Computed values

ZrSi4C5 (I-4, no. 82) by PET-MAD-S 1.6 (machine-learned potential) => second-order elastic constant C44 134.9 GPa, Poisson's ratio (Hill) 0.283, longitudinal sound velocity vl (polycrystalline) 9.320 km/s, S-wave velocity of the polycrystalline material 5.130 km/s, Debye temperature from elastic constants 757.0 K
AlIn2NAs2 (I-4m2, no. 119) by PBE (remark: doubtful) => second-order elastic constant C44 42.29 GPa, Poisson's ratio (Hill) 0.299, Vickers hardness HV from an empirical formula 4.976 GPa, longitudinal sound velocity vl (polycrystalline) 4.713 km/s, S-wave velocity of the polycrystalline material 2.526 km/s, Debye temperature from elastic constants 297.4 K
MgO (P42/mnm), on the lattice of ZnO by PET-MAD-S 1.6 (machine-learned potential) => second-order elastic constant C44 44.68 GPa, Poisson's ratio (Hill) 0.342, longitudinal sound velocity vl (polycrystalline) 7.932 km/s, S-wave velocity of the polycrystalline material 3.884 km/s, Debye temperature from elastic constants 562.6 K; vs measured: MgO (periclase, Fm-3m): longitudinal speed of sound 9.7 km/s (298 K, isotropic aggregate (VRH)); unstrained MgO (Fm-3m): Poisson's ratio 0.18 (295 K, Voigt-Reuss-Hill average of measured elastic constants), transverse speed of sound 5.76 km/s (293 K), Debye temperature 946 K (limit as T approaches 0 K)
YLuAl2O6 (P-3m1) by MACE-MPA-0 (machine-learned potential) => second-order elastic constant C44 138.6 GPa
Cu by revPBE => second-order elastic constant C44 74.69 GPa, Poisson's ratio (Hill) 0.336, longitudinal sound velocity vl (polycrystalline) 4.761 km/s, S-wave velocity of the polycrystalline material 2.366 km/s, Debye temperature from elastic constants 342.5 K; vs measured: C44 75.4 GPa (at room temperature, by averaging published measurements, on single crystals), Poisson's ratio 0.33 (fcc, polycrystal), longitudinal speed of sound 5.01 km/s (approximate), transverse speed of sound 2.27 km/s (298 K), Debye temperature 343 K (calorimetric, low temperature)
Ge2Pb3C3Sn2 (P3m1, no. 156) by MACE-MPA-0 (machine-learned potential) => second-order elastic constant C44 5.78 GPa, Poisson's ratio (Hill) 0.398, longitudinal sound velocity vl (polycrystalline) 3.179 km/s, S-wave velocity of the polycrystalline material 1.310 km/s, Debye temperature from elastic constants 157.1 K
AlOs2Mo (Fm-3m, no. 225) by LDA => second-order elastic constant C44 146.9 GPa, Poisson's ratio (Hill) 0.324, longitudinal sound velocity vl (polycrystalline) 5.632 km/s, S-wave velocity of the polycrystalline material 2.875 km/s, Debye temperature from elastic constants 398.8 K
Pd by r2SCAN => second-order elastic constant C44 64.80 GPa, Poisson's ratio (Hill) 0.395, longitudinal sound velocity vl (polycrystalline) 4.554 km/s, S-wave velocity of the polycrystalline material 1.895 km/s, Debye temperature from elastic constants 259.1 K; vs measured: C44 71.2 GPa (0 K, low-temperature limit), Poisson's ratio 0.39 (fcc), longitudinal speed of sound 4.64 km/s (cubic, 0 K), transverse speed of sound 1900 m/s (fcc), Debye temperature 274 K (low-temperature value)
Al3PAs2 (I-4m2, no. 119), lattice parameters set to Ga3PAs2 values by MACE-MPA-0 (machine-learned potential) => second-order elastic constant C44 51.58 GPa, Poisson's ratio (Hill) 0.303, longitudinal sound velocity vl (polycrystalline) 6.492 km/s, S-wave velocity of the polycrystalline material 3.448 km/s, Debye temperature from elastic constants 405.3 K
TiCa2SiO6 (P4/mmm, no. 123) by MACE-MPA-0 (machine-learned potential) => second-order elastic constant C44 131.9 GPa
antifluorite Li2Se by PBE => second-order elastic constant C44 27.70 GPa, Poisson's ratio (Hill) 0.191, longitudinal sound velocity vl (polycrystalline) 4.934 km/s, S-wave velocity of the polycrystalline material 3.050 km/s, Debye temperature from elastic constants 381.6 K
TiCa2GeO6 (R3, no. 146) by MACE-MPA-0 (machine-learned potential) => second-order elastic constant C44 50.47 GPa